Computed values

With DFT-r2SCAN, we obtain for orthorhombic Mn5FeN2 [Cmmm, #65] a volumetric mass density of 6.37 g cm⁻³, an energy above the convex hull of competing phases of 42 meV/atom, a cohesive energy of 4.13 eV per atom and a density of states at the Fermi energy of 0.30 per eV per atom. Calculations on trigonal SrZr2N3 [P-3m1, #164] with DFT-r2SCAN yield an average volume per atom of 13.6 A^3/atom. With r2SCAN+rVV10, we obtain for CaY2Te4 [P21/c] (no spin) a ΔHf of -1.62 eV per atom. With DFT-r2SCAN, we obtain for the (131) surface of Fe2PtB2 [Cmmm] a work function of 4.80 eV. With DFT-HSE06, we obtain for triclinic NiTi7V7O24(PO4) [P1, #1] (remark: the magnetic order is undecided) a net magnetic moment μ of 0.09 μB per atom. Calculations on a (2-1-12) slab of trigonal WSeS [P31c, #159] with r2SCAN+rVV10 (remark: may be polar) yield a surface formation energy of 1.19 J/m^2. With DFT-r2SCAN, we obtain for the (211) surface of PdTi9O20 [I-4] (on: cation) an E_ads(H2O) on a metal or metalloid ion of -1.36 eV, an E_ads(NH3) on a metal or metalloid ion of -2.07 eV and an adsorption energy difference (H2O minus NH3) at a metal or metalloid cation site of 0.70 eV. Calculations on tetragonal Lu2Zn4ThO4S5 [I-4m2, #119] with DFT-r2SCAN yield a volumetric mass density of 6.04 g cm⁻³, an energy above the convex hull of competing phases of 49 meV/atom and a cohesive energy of 5.20 eV per atom. Calculations on hexagonal Ta12N12H [P-6m2, #187] (spin-unpolarized) with DFT-r2SCAN yield an average volume per atom of 10.4 A^3/atom. With DFT-HSE06, we obtain for rutile (TiO2) a ΔHf of -3.18 eV per atom. When it is measured, the formation enthalpy is -945 kJ/mol (rutile, 298 K). Calculations on triclinic V5O9 [P-1, #2] with DFT-r2SCAN yield a ΔHf of -2.56 eV per atom. With DFT-r2SCAN, we obtain for the neutral O vacancy (V(O)) in monoclinic Ag3SiO4 [C2/c, #15] a vacancy-induced change in total magnetic moment of 0.63 μB. With DFT-r2SCAN, we obtain for cubic KPt63 [Fm-3m, #225] (remark: the magnetic order is undecided) a net magnetic moment μ of 0.24 μB per atom. With DFT-r2SCAN, we obtain for a (001) slab of monoclinic Cs2GaAlSe4 [C2/c, #15] a surface formation energy of 0.19 J/m^2. Calculations on Sr3Y8GeF32 [Pm] with r2SCAN0 yield a net magnetic moment μ of 0.00 μB per atom. Calculations on triclinic Na15CuSi16O16N16 [P1, #1] with DFT-r2SCAN yield a ΔHf of -1.87 eV per atom. With DFT-HSE06, we obtain for BaCu7HgIn7O16 [C2/m] a net magnetic moment μ of 0.00 μB per atom. Calculations on the (010) surface of NaCrTiO4 [P21/c] with DFT-r2SCAN yield an IP of 4.74 eV. Calculations on a (010) slab of orthorhombic Y2Hf4Ga3N3 [Cmcm, #63] with DFT-r2SCAN yield a surface formation energy of 1.55 J/m^2. Calculations on rhombohedral NiCo3Sn6Te6 [R-3, #148] with DFT-r2SCAN yield a modulus of rigidity of 48 GPa and an E of 120 GPa. Calculations on Cr3Se4 [Fd-3m] with DFT-r2SCAN yield a bulk elastic modulus of 76 GPa. With DFT-r2SCAN, we obtain for Pb2Y4N3 [R-3m] a ΔHf of -1.38 eV per atom. With DFT-r2SCAN, we obtain for rhombohedral Ag15Cd4O20 [R3c, #161] an average volume per atom of 13.4 A^3/atom. Calculations on sinoite (Si2ON2) with DFT-r2SCAN yield a net magnetic moment μ of 0.00 μB per atom. Calculations on TiFe5Al2 [P4/mmm] with DFT-r2SCAN yield a largest local moment of 2.54 μB, a saturation magnetisation μ_0M_s of 1.14 T and a spin polarization ratio at the Fermi energy (absolute value) of 47 %. Calculations on the neutral Nb vacancy (V(Nb)) in cubic Nb4Os4SnSb3 [P-43m, #215] (at the Nb-rich extreme) with DFT-r2SCAN yield a defect formation energy of 3.12 eV. Calculations on monoclinic CaY(BO3)(CO3) [P2/c, #13] (site: Ca) with an estimate of Ce³⁺'s light (PBEsol ΔSCF and a learned potential's force constants, scaled to measurement) yield an estimated Ce³⁺ 5d→4f emission energy of 3.24 eV. Calculations on a (110) slab of cubic Ag24TaO4(PO4)7 [I23, #197] with DFT-r2SCAN (remark: may be polar) yield a surface formation energy of 0.54 J/m^2. Calculations on tetragonal Mn16CoNi3Bi8 [P422, #89] with DFT-r2SCAN yield a net magnetic moment μ of 2.25 μB per atom. With DFT-r2SCAN, we obtain for monoclinic TiV2WO10 [Pc, #7] a modulus of rigidity of 40 GPa and an E of 91 GPa. With DFT-r2SCAN, we obtain for tetragonal Li2BaSnSe4 [I-42m, #121] a ΔHf of -1.37 eV per atom. With DFT-r2SCAN, we obtain for orthorhombic BeZnGa2As2Te2 [P222_1, #17] a calculated band-gap energy of 1.46 eV.